{"compound": "TiGeO4", "space_group": "Cmmm", "method": "DFT-PBEsol", "E_f [eV/atom]": -2.46}
{"compound": "Al2Ga4P3As3", "space_group": "P1", "method": "DFT-r2SCAN", "unit-cell edge length a [Å]": 6.815, "b [Å]": 6.815, "c lattice constant [Å]": 6.818, "theoretical density [g/cm3]": 4.178, "average nearest-neighbor distance ⟨dNN⟩ [Å]": 2.388, "shortest As–neighbor distance in the first coordination shell [Å]": 2.426}
{"compound": "eta2-AlCu", "system": "-1.2% (001) biaxial strain", "experimental value": "unstrained AlCu (C2/m): volume = 14.03 Å³/atom (diffraction)", "method": "PET-OMat-S (machine-learned potential)", "mean atomic volume [Å³ per atom]": 13.8}
{"compound": "rhombohedral CuZnSn2O6", "space_group": "R3, no. 146", "method": "DFT-PBE", "unit-cell edge length a [Å]": 5.365, "c lattice constant [Å]": 14.22, "theoretical density [g/cm3]": 6.496, "average nearest-neighbor distance ⟨dNN⟩ [Å]": 2.061, "shortest Sn–neighbor distance in the first coordination shell [Å]": 2.063, "maximum first-shell Sn–neighbour separation r_max [Å]": 2.160}
{"compound": "tetragonal Hg4ZnS5", "space_group": "I-4m2, no. 119", "method": "PET-MAD-S 1.6 (machine-learned potential)", "remark": "without LO-TO splitting", "highest-frequency Γ mode without LO–TO splitting [1/cm]": 278}
{"compound": "InV3O8", "space_group": "Pnnm", "method": "DFT-r2SCAN", "magnetic moment [μB/atom]": 0.17}
{"compound": "orthorhombic TiPdSi2", "space_group": "Pmc21, no. 26", "system": "under uniaxial strain of -2.4% in the [001] direction", "method": "SevenNet-l3i5 (machine-learned potential)", "remark": "doubtful: it relaxed to a cell whose proportions differ from the given one's by over 8%", "E(ε) − E(0) [meV/atom]": 1.872, "stress along the uniaxial loading direction (positive for tension) [GPa]": -1.602}
{"compound": "trigonal InGa5As3Bi3", "space_group": "P3m1, no. 156", "method": "WC", "E_f [eV/atom]": -0.05}
{"compound": "rhombohedral Zn2HfSnO6", "space_group": "R3, no. 146", "system": "under an applied pressure of 16 GPa", "method": "r2SCAN+rVV10", "calculated lowest direct band-gap energy E_dir [eV]": 3.727}
{"compound": "beta-Ge3N4", "space_group": "P63/m", "method": "mBJ", "calculated energy band gap [eV]": 3.01}
{"compound": "tetragonal HfTiO4", "space_group": "P-4m2, no. 115", "system": "at the lattice parameters of HfZrO4", "experimental value": "HfTiO4 (orthorhombic, Pbcn): optical gap = 3.42 eV (film, annealed, indirect allowed transition, XPS Hf:Ti 0.38:0.62, optical absorption)", "method": "GW (G0W0 from LDA)", "calculated energy band gap [eV]": 3.48}
{"compound": "trigonal GaAlAsSb", "space_group": "P3m1, no. 156", "method": "DFT-PBEsol", "remark": "without LO-TO splitting", "highest-frequency Γ mode without LO–TO splitting [1/cm]": 353}
{"compound": "Ba2TiSnO6", "space_group": "P4mm", "system": "+1.5% uniaxial strain along [110]", "method": "PET-MAD-S 1.6+D3(BJ) (machine-learned potential)", "mean atomic volume [Å³ per atom]": 13.5}
{"compound": "MoO3-II", "space_group": "P21/m", "system": "+1% uniaxial strain along [010]", "experimental value": "unstrained MoO3 (Pnma): band gap = 2.9 eV", "method": "GW (G0W0 from PBEsol)", "calculated energy band gap [eV]": 3.07}
{"compound": "tetragonal TiRuIrAl", "space_group": "P4mm, no. 99", "method": "DFT-PBEsol", "B0 [GPa]": 238}
{"compound": "SnSi2", "space_group": "I4/mmm", "method": "DFT (LDA)", "remark": "doubtful: it includes the strain energy of another functional's geometry", "E_f [eV/atom]": 0.35}
{"compound": "BiInSe2Te", "system": "free-standing 2D crystal, -1% in-plane biaxial strain", "method": "DFT-PBEsol", "remark": "doubtful", "E_vac − E_VBM [eV]": 5.61}
{"compound": "monoclinic CoAuSb4", "space_group": "C2/m, no. 12", "method": "DFT (LDA)", "density of states within about 0.2 eV of the Fermi energy [states/eV per atom]": 0.588}
{"compound": "MoWO6", "space_group": "Amm2", "system": "+0.8% biaxial strain in the (001) plane", "method": "DFT-PBEsol", "maximum first-shell Mo–neighbour separation r_max [Å]": 1.896, "strain perpendicular to the (001) plane [%]": -0.762}
{"compound": "α-LiAlO2", "space_group": "R-3m", "system": "+1.5% biaxial strain in the (0001) plane", "method": "r2SCAN+D3(BJ)", "electron band mass [m₀]": 0.51}
{"compound": "orthorhombic ZrNbTi2Si4", "space_group": "Pmmm, no. 47", "system": "under an applied pressure of 2.5 GPa", "method": "PET-OMat-S (machine-learned potential)", "mean atomic volume [Å³ per atom]": 15.7}
{"compound": "rhombohedral In5Sn", "space_group": "R32, no. 155", "method": "DFT-PBEsol", "B0 [GPa]": 45}
{"compound": "trigonal MgGeN2", "space_group": "P3m1, no. 156", "system": "+1% (0001) biaxial strain", "experimental value": "MgGeN2 (Pna21): band gap = 4.28 eV (film, optical transmittance)", "method": "DFT-r2SCAN", "calculated lowest direct band-gap energy E_dir [eV]": 0.488}
{"compound": "tetragonal Cs2Pb2Cl3Br3", "space_group": "P-4m2, no. 115", "experimental value": "CsPbBr1.5Cl1.5 (alloy, Pnma): band gap = 2.72 eV", "method": "rSCAN", "calculated energy band gap [eV]": 2.33}